DFT results

Formula  Space group  Functional  Volume [A^3/atom]  observed
Eu2AlUO6  Fm-3m  r²SCAN  13.1  -
silver metavanadate  C2/c  r²SCAN  15.1  volume = 14.08 Å³/atom (diffraction)
K₁₀Pd₂S₇  P1̄  r2SCAN+rVV10  27.8  -
NaLi2BeAlS4  Pc  r2SCANh  18.0  -
CsNaHfCl₆  F4̄3m  r2SCAN+rVV10  31.1  -
Ba₂AsCl  R3̄m  HSEsol  35.5  -
Si₂H₆ICl  Cm  r2SCAN+D4  18.2  -
LaTeI  R3̄m  r2SCAN+D4  41.7  -